Task: estimate the PBEsol result for a sheet of Sb3AsP3I3 (remark: doubtful).
Answer: electron affinity 4.67 eV

Task: estimate the HSE06@PBE result for a 2D form of SnBiSbTe₄ (space group R3m, rhombohedral) (2 monolayers) (remark: doubtful).
Answer: electron affinity 4.27 eV

Task: estimate the r2SCAN result for a neutral Si-on-N antisite (site 8 of 8) in Ge₃Si₃N₈ (space group Pm, monoclinic) (supercell of 28 atoms).
Answer: total spin moment ms of the cell 1 μ_B and largest local spin magnetic moment μ_spin 0.177 μ_B

Task: estimate the PBE0 result for C (space group Fd3̄m, cubic).
Answer: theoretical band-gap energy 6.51 eV
When it is measured, the band gap is 5.4 eV (diamond, 300 K).

Q: What does r2SCAN+D4 give for a Te-for-Br substitution in HgBrI (space group P4̄m2, tetragonal) (doped with 25% tellurium)?
A: The total spin moment ms of the cell is 1 μ_B and the largest local spin magnetic moment μ_spin is 0.449 μ_B.

Task: estimate the r2SCAN+rVV10 result for a 2D form of GeSb₂Se₄ (space group R3m, rhombohedral) (2 monolayers) (remark: doubtful).
Answer: vacuum work function 4.56 eV

Task: estimate the PBEsol result for orthorhombic InS (space group Pnnm, orthorhombic).
Answer: theoretical smallest direct gap 1.447 eV
Experimentally, it has a smallest direct gap of 2.58 eV (orthorhombic, single crystal, 10 K, optical absorption).

Q: What does PET-OMAD-S (machine-learned potential) give for Ag₃NbTeS₃ (space group R3m, rhombohedral)?
A: The polycrystalline shear modulus in the Voigt-Reuss-Hill approximation is 13.51 GPa, the Hill-averaged Young's modulus is 34.78 GPa, the maximum zone-centre vibrational frequency of the computational cell is 389.1 cm^-1, the VRH Poisson's ratio is 0.288, the polycrystalline P-wave velocity is 3.038 km s⁻¹ and the polycrystalline shear wave velocity is 1.659 km s⁻¹.

Q: What does vdW-DF-cx give for Sn substituting for Al in wurtzite AlN (space group P63mc) (1 in 24) (remark: doubtful: it includes the strain energy of another functional's geometry)?
A: The substitution energy E_sub is 5.68 eV.

Q: What does MACE-MPA-0 (machine-learned potential) give for Fe substituting for Cr in TiCrC2 (space group R-3m) (1 in 7)?
A: The substitution energy E_sub is 1.39 eV.

Task: estimate the PBE0@PBE result for the (010) GeSi₂N₄ surface (space group P2₁/m, monoclinic) (t_film = 5.9 Å).
Answer: ionization potential (IP) 7.44 eV

Q: What does PBE give for Sc3In2GaN6 (space group R3)?
A: The static dielectric constant ε0 is 13.6.

Q: What does PBE+D3(BJ) give for a 2D form of 1T-HfSe₂ (space group P3̄m1, trigonal) (1-layer-thick film)?
A: The electron affinity is 4.95 eV.

Task: estimate the rev-vdW-DF2 result for a 2D form of Sn₂BiSb₃Te₈ (space group Pm, monoclinic) (2 monolayers).
Answer: mh* (harmonic average over directions) 0.371 m_e

Task: estimate the MACE-MPA-0+D3(BJ) (machine-learned potential) result for the (100) ZrTiO₄ surface (space group Pmn2₁, orthorhombic) (t_film = 3.9 Å).
Answer: γ_surf 0.55 J/m²

Q: What does r2SCAN+D3(BJ) give for HfTi₄S₅Se₅ (space group P3m1, trigonal)?
A: The E_form is -1.47 eV atom⁻¹.

Task: estimate the r2SCAN result for the (100) Sc₄AlN₅ surface (space group C2/m, monoclinic) (t_film = 4.5 Å).
Answer: γ_surf 3.78 J/m²

Q: What does PBE give for a neutral Zn vacancy in Mg₃ZnO₄ (space group Pm3̄m, cubic) (32-atom simulation cell, with respect to the elemental phases)?
A: The ΔEf is 3.67 eV.

Q: What does PBE+D3 give for the (112̄0) MgZnTe₂ surface (space group P3m1, trigonal) (t_film = 8.8 Å)?
A: The γ_surf is 0.41 J/m².

Q: What does r2SCAN give for the (112̄0) SnSi₂Ge₃ surface (space group P3m1, trigonal) (d_slab = 4.1 Å, hydrogen termination)?
A: The ionization potential (IP) is 5.12 eV.

Q: What does MACE-MPA-0 (machine-learned potential) give for the (110) surface of Ta2O5 (space group Cmmm) (11.1 Å film)?
A: The γ_surf is 0.59 J/m².

Q: What does HSE06@PBE give for the (100) Ga₅P₄As surface (space group Imm2, orthorhombic) (t_film = 7.9 Å)?
A: The theoretical band-gap energy is 1.91 eV.
As measured, bulk Ga5P4As (alloy, F-43m) has a band gap of 2.2 eV (300 K).

Task: estimate the r2SCAN result for an In-for-Ti substitution (site 2 of 3) in TiSiC₂ (space group P3m1, trigonal) (1 of 9 replaced) (remark: doubtful).
Answer: total spin moment ms of the cell 0.348 μ_B and largest local spin magnetic moment μ_spin 0.017 μ_B

Task: estimate the PBEsol result for the (112̄0) CrN surface (space group P6̄m2, hexagonal) (t_film = 7.9 Å) (remark: doubtful).
Answer: DOS near EF (about ±0.2 eV) 1.011 states/eV per atom

Task: estimate the vdW-DF-C09 result for Ca substituting for Y in Y2ScGaN4 (space group R-3m) (25% Ca) (remark: doubtful: a missing or small moment may come from starting with too little spin, or none).
Answer: total spin moment ms of the cell 0.000 μ_B and largest local spin magnetic moment μ_spin 0.000 μ_B

Q: What does HSE06@PBE give for a 2D form of 1T-SnSe₂ (3 monolayers)?
A: The ionization potential (IP) is 6.35 eV.

Task: estimate the MACE-MPA-0 (machine-learned potential) result for a neutral Zr vacancy in ZrTiN₂ (space group R3̄m, rhombohedral) (32-atom simulation cell, with respect to the elemental phases).
Answer: ΔEf 3.17 eV

Task: estimate the PBE result for a neutral O vacancy (site 1 of 12) in WO3 (space group P-1) (32-atom cell).
Answer: maximum atomic displacement in the host lattice 0.400 angstrom

Task: estimate the PBEsol result for a Ge-for-Al substitution in a sheet of AlCl₃ (doped with 12.5% germanium).
Answer: ionization potential (IP) 6.28 eV

Task: estimate the PBEsol result for FeCoPd4 (space group Cm) (remark: doubtful).
Answer: DOS near EF (about ±0.4 eV) 0.919 states/eV per atom and spin polarization around the Fermi energy -57.10 %

Q: What does PET-OMAD-S (machine-learned potential) give for a neutral Si vacancy (6-fold site) in NbReSi (space group P31m, trigonal) (27-atom simulation cell, with respect to the elemental phases)?
A: The ΔEf is 1.92 eV.

Q: What does PBEsol give for Ti₂AgCu (space group P4mm, tetragonal)?
A: The unit cell dimension a is 3.151 angstrom, the c lattice constant is 6.088 angstrom, the mass density is 7.338 g cm⁻³, the ⟨dNN⟩ is 2.660 angstrom and the shortest interatomic distance d_min is 2.609 angstrom.